DFT results

| Crystal | Symmetry | System | Functional | Remark | Result | experimental value |
|---|---|---|---|---|---|---|
| La<sub>2</sub>Cu<sub>2</sub>O<sub>5</sub> | Pbam | (100) facet, 8.1 Å thick film | HSE03 | - | calculated band gap 0.00 eV | - |
| LaIrRhSb2 | P4/nmm | - | DFT (r2SCAN) | - | formation energy per atom -0.87 eV/atom | - |
| MnFe<sub>4</sub>Pt<sub>2</sub>Ni<sub>3</sub> | P4mm | copper substituting for nickel (site 3 of 3), x_Cu = 6.67% | DFT (r2SCAN) | - | lattice parameter along the a axis 2.687 Å; c-axis lattice parameter 17.44 Å; avg. dopant–NN distance (12 neighbors) 2.589 Å; volume change per atom 0.139 % | - |
| CaIrGaSn | Cmc2<sub>1</sub> | - | DFT (PBEsol) | without LO-TO splitting | highest-frequency Γ mode without LO–TO splitting 218 cm-1 | - |
| Mg<sub>2</sub>YPd<sub>4</sub>Al | R-3m | (11-20) facet, 9.0 Å thick film | DFT (PBEsol) | - | vacuum work function 3.94 eV | - |
| AcAuAsH | P3m1 | lead substituting for gold, site fraction 1/8 | hybrid DFT (HSE06) | doubtful: it includes the strain energy of another functional's geometry | substitutional energy 3.00 eV | - |
| two-layer pseudowollastonite (CaSiO<sub>3</sub>) | - | silver substituting for calcium (site 2 of 2), site fraction 1/6 | DFT (PBEsol) | - | cell spin magnetic moment 1 μ_B; maximum local spin moment 0.471 μ_B | - |
| PtSeTe | P3m1 | (11-20) facet, 9.9 Å thick film | DFT (LDA) | - | mean density of states in a window of roughly ±0.2 eV centred on E<sub>F</sub> 0.319 states/eV per atom | - |
| 2H-barium nickelate | - | - | DFT (r2SCAN) | - | calculated band gap 1.66 eV | - |
| Pd<sub>8</sub>NiPt<sub>3</sub> | P1 | - | DFT (PBEsol) | - | mean density of states in a window of roughly ±0.4 eV centred on E<sub>F</sub> 1.703 states/eV per atom; spin polarization near E<sub>F</sub> -20.69 %; maximum local spin moment 0.942 μ_B | - |
| Mn<sub>2</sub>CoZn | F-43m | - | OFR2 | - | net magnetization 1.74 μB per atom | - |
| MnCr<sub>2</sub>GeSe<sub>6</sub> | R3 | neutral vacancy on the chromium sublattice (site 1 of 2), 30-atom supercell, referenced to the pure elements | DFT (r2SCAN) | - | E<sub>f</sub> 2.76 eV | - |
| Zr<sub>5</sub>Sb<sub>3</sub>Se | P6<sub>3</sub>/mcm | phosphorus substituting for antimony, site fraction 1/12 | DFT (r2SCAN) | - | lattice parameter along the a axis 8.508 Å; c-axis lattice parameter 6.101 Å; avg. dopant–NN distance (13 neighbors) 3.156 Å; volume change per atom -1.278 % | - |
| Ta<sub>2</sub>Ni<sub>3</sub> | P4/nmm | (110) facet, 6.6 Å thick film | DFT (PBEsol) | - | mean density of states in a window of roughly ±0.2 eV centred on E<sub>F</sub> 0.674 states/eV per atom | - |
| WRh<sub>3</sub> | P6<sub>3</sub>/mmc | lead substituting for tungsten, site fraction 1/6 | DFT (PBEsol) | - | mean density of states in a window of roughly ±0.4 eV centred on E<sub>F</sub> 0.708 states/eV per atom | - |
| SrAg<sub>2</sub>Al<sub>2</sub> | I4/mmm | - | DFT (PBEsol) | - | mean density of states in a window of roughly ±0.2 eV centred on E<sub>F</sub> 0.499 states/eV per atom; Hill-averaged shear modulus G<sub>H</sub> 24.89 GPa; E<sub>Hill</sub> 66.24 GPa; elastic constant C<sub>11</sub> 93.86 GPa; elastic constant C<sub>12</sub> 40.96 GPa; elastic constant C<sub>13</sub> 56.71 GPa | - |
| Hf<sub>2</sub>TaSe<sub>6</sub> | C2/m | - | rev-vdW-DF2 | - | softest optical mode frequency at q = 0 (negative if unstable) 50.13 cm-1 | - |
| La<sub>4</sub>In<sub>3</sub> | R-3 | (10-10) facet, 8.4 Å thick film | DFT (LDA) | - | vacuum work function 3.32 eV | - |
| Rb2Sn2O3 | R-3m | - | DFT (r2SCAN) | - | lattice parameter along the a axis 6.118 Å; c-axis lattice parameter 15.11 Å | a = 6.086, c = 15.101 Å (diffraction) |
| InGa3Sb4 | Pmm2 | neutral Ga-on-Sb antisite (next to 4 Ga), 32-atom cell | DFT (r2SCAN) | - | calculated highest occupied to lowest unoccupied eigenvalue gap 0.000 eV | - |
| Y<sub>4</sub>CS<sub>3</sub> | I4/mmm | nitrogen substituting for sulfur (site 1 of 2), site fraction 1/12 | DFT (LDA) | doubtful: it includes the strain energy of another functional's geometry | substitutional energy 0.99 eV | - |
| Ga<sub>6</sub>AsN<sub>5</sub> | P31m | - | PBEsol+D3 | doubtful: it includes the strain energy of another functional's geometry | mixing energy relative to GaN and GaAs in the P63mc structure 119.8 meV/atom | - |
| Ga<sub>4</sub>Al<sub>2</sub>NP<sub>5</sub> | P3m1 | neutral vacancy on the gallium sublattice (site 1 of 4), 36-atom supercell | hybrid DFT (HSE06) | doubtful: the moment doesn't fit the electron count, so bands are partly filled on this k-mesh | calculated highest occupied to lowest unoccupied eigenvalue gap 0.000 eV; cell spin magnetic moment 2 μ_B; maximum local spin moment 0.264 μ_B | - |
| Bi<sub>3</sub>AsS<sub>6</sub> | Cmc2<sub>1</sub> | antimony substituting for bismuth (site 1 of 2), x_Sb = 8.33% | WC | doubtful: the cells may differ in a second way, such as a distortion that only some of them made, so their differences needn't come from the stated change | calculated maximum gap around the Fermi energy 1.210 eV; calculated highest occupied to lowest unoccupied eigenvalue gap 1.210 eV | - |
| RbGdSe2 | R-3m | - | HISS | - | volume per atom 31.3 Å3/atom | volume = 30.84 Å³/atom (153 K, diffraction) |
| W9Sn2Pt16 | C2/m | middle pair | hybrid DFT (HSE06) | - | mean density of states in a window of roughly ±0.4 eV centred on E<sub>F</sub> 0.474 states/eV per atom | - |
| cinnabar-type HgO | - | - | DD-RSH-CAM | - | calculated maximum gap around the Fermi energy 3.313 eV; calculated highest occupied to lowest unoccupied eigenvalue gap 3.313 eV | HgO (Pnma): band gap = 2.2 eV (at an unstated temperature) |
| YAu<sub>2</sub>In | - | film with its surfaces parallel to the (110) planes, approx. thickness 7 Å, Ag instead of the outermost Au | HISS | - | mean density of states in a window of roughly ±0.2 eV centred on E<sub>F</sub> 0.517 states/eV per atom | - |
| TaSi2 | P3212 | Ti substituting for Si, 1 in 18 | hybrid DFT (HSE06) | - | substitutional energy 0.95 eV | - |
| Er2Ru3AuSn2 | P-4m2 | - | DFT (r2SCAN) | - | formation energy per atom -0.46 eV/atom | - |
| KCuSi<sub>2</sub> | P4/mmm | - | MS2 | - | calculated band gap 0.47 eV | - |
| rock-salt PbSe | - | palladium substituting for lead, site fraction 1/16 | HISS | doubtful: the k-mesh, or the interpolation on it, may be too coarse | cell spin magnetic moment 2 μ_B; maximum local spin moment 1.107 μ_B | - |